{"compound": "monoclinic LiCrO2", "space_group": "No. 12", "method": "PET-OMat-S (machine-learned potential)", "remark": "doubtful", "volume per atom [A^3/atom]": 9, "measured": "LiCrO2 (R-3m): volume 8.76 Å³/atom (diffraction)"}